Computed values

DFT-PBEsol gives trigonal TaBaSbO<sub>6</sub> (space group No. 149) a theoretical widest gap near the Fermi level of 2.706 eV and a theoretical gap between filled and empty levels of 2.706 eV.
PBE+D3 gives the (0001) surface of β-Ge3N4 (space group P63/m) (6.2 Å film) an ionization energy of 6.01 eV.
DFT-PBE predicts that a (11-20) slab of rhombohedral InBNP (space group No. 160) (thickness t = 10.2 Å) has a theoretical band gap of 0.26 eV.
DFT-PBE predicts that tetragonal Pd<sub>2</sub>CaP<sub>2</sub> (space group No. 139) (remark: doubtful: it includes the strain energy of another functional's geometry) has an energy of formation of -0.87 eV/atom.
PBE+D3(BJ) predicts that monoclinic ordered W<sub>0.5</sub>Mo<sub>0.5</sub>S<sub>1.5</sub>Se<sub>0.5</sub> (space group No. 8) (remark: doubtful) has a mean electron mass of 0.61 m_e.
PBE+D3 predicts that a two-dimensional (2D) nanosheet of monoclinic BiLiCl<sub>4</sub> (space group No. 12) (2-layer-thick film) has an ionization energy of 7.46 eV.
When bulk ZnSnO3 (R-3) is measured, the optical gap is 3.7 eV (at an unstated temperature, by optical absorption). HSE06@PBE gives the (100) surface of ZnSnO3 (space group C2/m) (19.0 Å film) a theoretical band gap of 2.27 eV.
DFT-PBEsol gives a (0001) slab of D019 GaFe<sub>3</sub> (thickness t = 6.2 Å) a density of states within about 0.2 eV of the Fermi level of 1.048 states/eV per atom, a spin polarisation near the Fermi level of -38.72 % and a largest spin moment on one atom of 2.359 μB.
LAK gives a (11-20) slab of rhombohedral ordered Cd<sub>0.5</sub>Mg<sub>0.5</sub>S<sub>0.5</sub>Se<sub>0.5</sub> (space group No. 160) (thickness t = 8.4 Å) an electron affinity of 3.74 eV.
DFT (LDA) gives a two-dimensional (2D) nanosheet of rhombohedral ordered InSe<sub>0.5</sub>S<sub>0.5</sub> (space group No. 160) (4-layer-thick film) (remark: doubtful) an electron affinity of 5.49 eV.
DFT-PBE predicts that a Sb<sub>Si</sub> center in Ga-jadeite (GaNaSi<sub>2</sub>O<sub>6</sub>) (12.5% Sb doping) has a lattice constant a of 10.20 Å, a lattice constant b of 8.955 Å, a lattice constant c of 5.457 Å, a mean distance from the doped site to its 4 nearest neighbours of 2.024 Å and a change in volume per atom of 6.883 %.
DFT-PBEsol gives a (11-20) slab of rhombohedral InGaO<sub>3</sub> (space group No. 161) (thickness t = 10.5 Å) an electron affinity of 5.63 eV.
DFT-PBEsol predicts that hexagonal WTiCS (space group No. 187) has a lattice constant a of 3.164 Å and a lattice constant c of 11.36 Å.
optB86b-vdW gives trigonal ordered GaAs<sub>0.5</sub>Sb<sub>0.5</sub> (space group No. 156) (remark: doubtful: it includes the strain energy of another functional's geometry) an energy of formation of -0.17 eV/atom.
rev-vdW-DF2 gives trigonal ordered Zr<sub>0.5</sub>Hf<sub>0.5</sub>Cl<sub>3</sub> (space group No. 162) an energy of formation of -1.90 eV/atom.
DFT-PBEsol predicts that an Ir<sub>Ni</sub> center in tetragonal NiSi<sub>3</sub>P<sub>4</sub> (space group No. 121) (substituted fraction x = 1/4) has a theoretical gap between filled and empty levels of 0.000 eV.
DFT-PBE gives the (111) surface of antifluorite Mg2Sn (space group Fm-3m) (11.8 Å film) an ionization energy of 3.40 eV.
DFT-PBEsol predicts that monoclinic Si<sub>8</sub>GeC<sub>3</sub> (space group No. 6) has a theoretical band gap of 0.00 eV.
DFT (LDA) gives a Ge<sub>Te</sub><sup>0</sup> center (3-fold site) in rhombohedral ordered Sn<sub>0.25</sub>Ge<sub>0.75</sub>Se<sub>0.5</sub>Te<sub>0.5</sub> (space group No. 160) (32-atom cell, μ<sub>i</sub> = μ<sub>i</sub>(pure element)) (remark: doubtful: it includes the strain energy of another functional's geometry) a defect formation energy of 1.63 eV.
DFT-PBEsol predicts that orthorhombic Cu<sub>3</sub>AgCo (space group No. 44) has a volume of 12.3 Å³/atom.
DFT-PBEsol gives an Ir<sub>Co</sub> center in cubic Co<sub>2</sub>Zr (space group No. 227) (substituted fraction x = 1/16) a density of states within about 0.4 eV of the Fermi level of 1.226 states/eV per atom, a net spin moment of the cell of 0.086 μB and a largest spin moment on one atom of 0.008 μB.
When Pt (Fm-3m) is measured, the volume is 15.08 Å³/atom (diffraction). DFT-r2SCAN predicts that face-centered cubic Pt has a volume of 15.3 Å³/atom.
SevenNet-0 (machine-learned potential) gives the (010) surface of CsRbCu2O4 (space group Amm2) (12.7 Å film) a surface energy of 0.18 J/m2.
DFT-r2SCAN predicts that monoclinic ordered Sc<sub>0.5</sub>In<sub>0.5</sub>N (space group No. 10) has a lattice constant a of 5.588 Å, a lattice constant b of 3.257 Å, a lattice constant c of 7.971 Å, a density of 6.449 g/cm³, a mean distance to the nearest neighbour of 2.272 Å and a β of the conventional cell of 90.64 °.
DFT-PBE predicts that tetragonal Ni<sub>2</sub>B (space group No. 140) has a density of states within about 0.4 eV of the Fermi level of 0.641 states/eV per atom.
DFT-PBEsol gives a (010) slab of monoclinic NbHf<sub>2</sub>TiC<sub>4</sub> (space group No. 12) (thickness t = 7.9 Å) a density of states within about 0.2 eV of the Fermi level of 0.327 states/eV per atom.
DFT-PBE predicts that a Se<sub>S</sub> center (next to 2 Hg and 2 Mn) in tetragonal Hg<sub>2</sub>MnS<sub>3</sub> (space group No. 119) (substituted fraction x = 1/12) (remark: doubtful: it includes the strain energy of another functional's geometry) has a substitution energy of 0.26 eV.
DFT (LDA) gives a sheet of TiBr3 (space group R-3) (1 layer) a density of states within about 0.2 eV of the Fermi level of 0.752 states/eV per atom, a spin polarisation near the Fermi level of 99.91 % and a largest spin moment on one atom of 1.059 μB.
PBE+D3(BJ) predicts that a neutral Sn-on-Se antisite (next to 3 Ta) in TaSnSe4 (space group P-3m1) (24-atom cell, from the pure elements) has a defect formation energy of 2.01 eV.
DFT-PBEsol gives a (001) slab of orthorhombic FeNi (space group No. 51) (thickness t = 4.3 Å) a work function of 4.71 eV.
PBE+D3(BJ) gives a sheet of MoSeTe (space group P-3m1) (2 layers) an ionization energy of 4.08 eV.
When GaTe0.5Se0.5 (alloy, monoclinic, C2/m) is measured, the band gap is 1.8 eV (nanostructure, photoluminescence). HSE06@PBE gives a two-dimensional (2D) nanosheet of rhombohedral ordered GaTe<sub>0.5</sub>Se<sub>0.5</sub> (space group No. 160) (3-layer-thick film) a theoretical smallest direct gap of 1.296 eV.